First-principles data

Formula, Symmetry, Case, Theory, Remark, Result, experiment
Nd2Ir3RhGe4, P-4m2, at 5 GPa, SevenNet-l3i5 (machine-learned potential), -, volume per atom 18 Å3/atom, -
Cs₂KIrO₆, "Fm3̄m, no. 225", -, MACE-MPA-0 (machine-learned potential), -, volume per atom 19 Å3/atom, -
Ba2Ca2Zn2AsPBi2, Cm, -, TASK, -, calculated VBM–CBM gap 1.1 eV, -
Y2Pt5Si2, P4/mmm, -, WC, doubtful, average DOS within approximately ±0.2 eV of the Fermi level 0.372 states/eV per atom, -
Ni₆In₂SnSb, "P6̄m2, no. 187", -, SCAN, doubtful: it includes the strain energy of another functional's geometry, enthalpy of formation -0.1 eV per atom, -
Ba₂IrPtO₆, "Fm3̄m, no. 225", -, PBEsol, -, volume per atom 13 Å3/atom, -
CsK₂I₃, "P3̄m1, no. 164", -, PBEsol, -, compression modulus 11 GPa, -
AgScSe₂, "P3m1, no. 156", -, LDA, -, calculated direct band gap 1.180 eV, -
USn, "R3̄m, no. 166", +0.8% uniaxial strain parallel to [0001], r2SCAN, -, calculated VBM–CBM gap 0.0 eV, -
In₄Si₃GeO₁₄, "R3̄m, no. 166", -, r2SCAN, -, calculated direct band gap 2.768 eV, -
B19 TiAu, Pmma, -0.75% uniaxial strain along [010], TASK, -, average DOS within approximately ±0.2 eV of the Fermi level 0.673 states/eV per atom; Fermi-surface average of vF 4.425 10⁵ m/s; spin polarization ratio near the Fermi energy 1.87 %; largest local magnetic moment (spin contribution) 1.181 Bohr magnetons, "unstrained TiAu (orthorhombic Pmma): ordered moment 0.15 μB (for Ti, neutron diffraction)"
TiCoNiCu, "Pmmm, no. 47", -, PBEsol, -, volume per atom 11 Å3/atom, -
LiSc2BiO6, R3, -0.75% biaxial strain in the (0001) plane, BEEF-vdW, -, volume per atom 12 Å3/atom, -
Rh10SnGe5, Pm, -1.5% biaxial strain in the (001) plane, PBEsol, -, volume per atom 14 Å3/atom, -
Nb₅Ir, "C2/m, no. 12", -, PET-MAD-S 1.6 (machine-learned potential), -, volume per atom 17 Å3/atom, -
In₂ZnN, "Cmcm, no. 63", -3% uniaxial strain parallel to [100], LDA, -, average DOS within approximately ±0.2 eV of the Fermi level 0.223 states/eV per atom, -
Sn2Hg3Se2Te3, C2/m, -, r2SCAN, -, mean bond length between the Hg site and its 6 nearest neighbours 3.024 Å, -
AlBSb₂, "R3m, no. 160", "biaxial ε∥ = +2.25%, (101̄0) plane", MACE-MPA-0 (machine-learned potential), -, volume per atom 24 Å3/atom, -
Sc₅SiSe₄S, "C2/m, no. 12", "biaxial ε∥ = -1%, (001) plane", PBEsol, -, volume per atom 20 Å3/atom, -
HgCd₃Se₂Te₂, "R3m, no. 160", "biaxial ε∥ = -1%, (101̄0) plane", Stillinger-Weber (force field), -, strain energy 1.653 meV/atom; avg. in-plane stress (+ = tension) -0.867 GPa, -
Sr₄SbPBr₂, "P2₁/m, no. 11", -, r2SCAN, -, enthalpy of formation -1.8 eV per atom, -
V2SiAs2S2, P-6m2, -, PET-MAD-S 1.6 (machine-learned potential), -, volume per atom 18 Å3/atom, -
Sr₃Ta₂HfO₉, "P3̄m1, no. 164", -, HSE06, -, elastic stiffness c33 269.4 GPa; elastic stiffness c44 118.0 GPa; ν (Hill average) 0.312; polycrystalline longitudinal elastic wave velocity vl 6.197 km/s; shear sound speed (polycrystalline) 3.241 km/s; Debye temperature from elastic constants 455.2 K, -
K₃Na₂Br₅, "I4/mmm, no. 139", -, GW (G₀W₀@r2SCAN), -, calculated VBM–CBM gap 6.6 eV, -